First-principles data

Calculations on rhombohedral FeNi (space group R-3m, No. 166) (-0.8% (0001) biaxial strain) with PBE yield a lattice strain Δd/d_0 of the (0001) planes of 0.415 %.
Experimentally, ZrP (Fm-3m) has a volume of 18.30 Å³/atom (diffraction). With PBEsol, we obtain for ZrP (space group Fm-3m) an average volume per atom of 18 Å³/atom.
Calculations on tetragonal PbSnGe2 (space group P-4m2, No. 115) (-2% [001] uniaxial strain) with PBEsol yield a unit cell dimension a of 4.420 Å, a unit-cell parameter c of 6.086 Å, a volumetric mass density of 6.582 g/cc, an average nearest-neighbor distance of 2.671 Å, a shortest Ge–neighbor distance in the first coordination shell of 2.658 Å and a longest Ge bond length in the first coordination shell of 2.708 Å.
Calculations on rhombohedral TiHfN2 (space group R3m, No. 160) with r²SCAN+rVV10 yield a N(E) within ~0.2 eV of E_F of 0.344 states/eV per atom and a Fermi-surface average of v_F of 5.219 10⁵ m/s.
Experiment gives Ge (diamond cubic, Fd-3m) a bulk modulus of 77 GPa. With SevenNet-l3i5 (machine-learned potential), we obtain for Ge (space group Ia-3) a bulk modulus B of 50 GPa.
Calculations on Mo4AlS8 (space group F-43m) with PBEsol yield a max. atomic spin moment m_s of 0.099 μB.
Calculations on Al4C2Ge (space group R3m) (at 12 GPa) with LDA yield an average volume per atom of 13 Å³/atom.
With PBEsol, we obtain for cubic GaIn3N4 (space group P-43m, No. 215) (+1.5% (001) biaxial strain) an average volume per atom of 15 Å³/atom.
In the lab, unstrained NiGe (Pnma) shows a volume of 13.40 Å³/atom (diffraction). Calculations on orthorhombic nickel germanide (+0.8% [100] uniaxial strain) with MACE-MPA-0 (machine-learned potential) yield an average volume per atom of 14 Å³/atom.
With PBE, we obtain for orthorhombic GaMnTi2Si3 (space group Cmcm, No. 63) an average volume per atom of 14 Å³/atom.
With PET-OMat-S+D3(BJ) (machine-learned potential), we obtain for tetragonal InSc4N5 (space group I4/m, No. 87) (-2.4% (100) biaxial strain) a strain energy of 18.88 meV atom⁻¹ and an avg. in-plane stress (+ = tension) of -11.42 GPa.
Calculations on cubic Na2O (disodium oxide) (space group Fm-3m, No. 225) (+1.2% [111] uniaxial strain) with B3LYP yield a calculated band gap E_g of 3.7 eV.
Calculations on cubic Ni2CoRu (space group F-43m, No. 216) with PBE yield a heat of formation of 0.2 eV atom⁻¹.
With PBEsol, we obtain for Ga3PAsSb (space group Cm) a calculated band gap E_g of 0.3 eV.
Calculations on hexagonal AlGaLu2O6 (space group P-6m2, No. 187) with PBE0@PBE yield a calculated lowest direct band-gap energy E_dir of 6.012 eV.
With PBEsol, we obtain for an isolated sheet of GaAgSeTe (in the InGaSeTe lattice) (remark: doubtful) a WF of 4.8 eV.
With PBEsol, we obtain for orthorhombic Ni4PtFeMn2 (space group Pmm2, No. 25) (+1.5% (010) biaxial strain) a unit cell dimension a of 3.628 Å, a cell parameter along the b axis of 3.518 Å, a unit-cell parameter c of 7.263 Å, a volumetric mass density of 10.67 g/cc, an average nearest-neighbor distance of 2.489 Å and a shortest Fe–neighbor distance in the first coordination shell of 2.464 Å.
Calculations on orthorhombic Pb2SSe (space group Amm2, No. 38) with PET-MAD-S 1.6 (machine-learned potential) (remark: doubtful: it includes the strain energy of another functional's geometry) yield a heat of formation of -0.6 eV atom⁻¹.
With r2SCAN, we obtain for rhombohedral SnSi7 (space group R3m, No. 160) (remark: doubtful: the gap is so narrow that the bands may be crossed or inverted) a calculated lowest direct band-gap energy E_dir of 0.705 eV.
Measurements on MgTe (wurtzite (B4), P63mc) find a formation enthalpy of -208 kJ/mol, or -1.08 eV/atom (298 K). Calculations on MgTe (space group Fm-3m) (started as rocksalt) with AM05 yield a heat of formation of -0.8 eV atom⁻¹.
Calculations on monoclinic V3ZrSi2Ge2 (space group Pm, No. 6) with revPBE yield a N(E) within ~0.2 eV of E_F of 0.921 states/eV per atom.
With PBEsol, we obtain for GeTiO4 (space group Pmn21) (on the lattice of GeSiO4) a CBM effective mass of 1.10 mₑ.
Calculations on hexagonal VMoCo2Sb4 (space group P-6m2, No. 187) with r2SCAN yield a N(E) within ~0.2 eV of E_F of 0.615 states/eV per atom.
Calculations on Cd2SSe (space group Amm2) with LDA (remark: doubtful) yield a N(E) within ~0.2 eV of E_F of 0.068 states/eV per atom.
Calculations on tetragonal TaTiO4 (space group P-4m2, No. 115) with HSE06 yield a max. atomic spin moment m_s of 0.702 μB.
With PET-OMat-S (machine-learned potential), we obtain for InCrO3 (space group R3c) (remark: without LO-TO splitting) an ω_max(Γ) of 612 cm^-1.
Calculations on cubic PbTiBa2O6 (space group Fm-3m, No. 225) with PBEsol yield a min. optical phonon freq. at Γ (imag. as negative) of -27.12 cm^-1, a direction-averaged optical dielectric constant of 6.095, a static refractive index n(0) averaged over directions of 2.469 and a birefringence Δn (n_e − n_o) of 0.000.
Calculations on orthorhombic Al2In2AsSb3 (space group Pmm2, No. 25) (+1.6% (100) biaxial strain) with PBEsol yield a longest In bond length in the first coordination shell of 2.817 Å and a lattice strain Δd/d_0 of the (100) planes of -1.037 %.
With PET-MAD-S 1.6 (machine-learned potential), we obtain for tetragonal PbZrO3 (PZO) (space group P4mm, No. 99) a min. optical phonon freq. at Γ (imag. as negative) of -61.49 cm^-1.
Calculations on monoclinic NiCoGeSi (space group P2_1, No. 4) (+2.4% [010] uniaxial strain) with PBE yield a unit cell dimension a of 4.532 Å, a cell parameter along the b axis of 4.695 Å, a unit-cell parameter c of 4.542 Å, a volumetric mass density of 7.505 g/cc, an average nearest-neighbor distance of 2.353 Å and a shortest Co–neighbor distance in the first coordination shell of 2.317 Å.
Calculations on tetragonal PbSiGe2 (space group P-4m2, No. 115) (-0.5% [110] uniaxial strain) with PBEsol (remark: doubtful) yield a N(E) within ~0.2 eV of E_F of 0.101 states/eV per atom.
With PBEsol, we obtain for tetragonal Sn2LaKO6 (space group P4/mmm, No. 123) (+0.8% (001) biaxial strain) a strain energy of 1.624 meV atom⁻¹ and an avg. in-plane stress (+ = tension) of 2.433 GPa.